1. sarcopside-type Ni3P2O8 in P2_1/c: PBEsol net magnetic moment 0.46 μB/atom
2. LiBiCr4O8 in I-4m2: PW91 net magnetic moment 0.00 μB/atom
3. tetragonal GdIr4In2Si4 in I-42m: PBE+U net magnetic moment 0.00 μB/atom
4. orthorhombic Mn2PtPd in Pmmm, uniaxially strained by +3.6% along [100]: LDA net magnetic moment 0.00 μB/atom
5. trigonal VSnS4 in P3m1, with the lattice vectors of VSnSe4: r2SCAN net magnetic moment 0.17 μB/atom
6. tetragonal Mn2Co2N in P4/mmm, under biaxial strain of -2% in the (110) plane: r2SCAN net magnetic moment 1.87 μB/atom
7. tetragonal NiZnO2 in P-4m2: r2SCAN (remark: not the ground state) net magnetic moment 0.00 μB/atom
8. cubic MnCo3 in Pm-3m: PBE net magnetic moment 0.00 μB/atom; vs experiment: Co0.75Mn0.25 (alloy, Fm-3m): saturation moment per atom = 0.5 μB (magnetisation)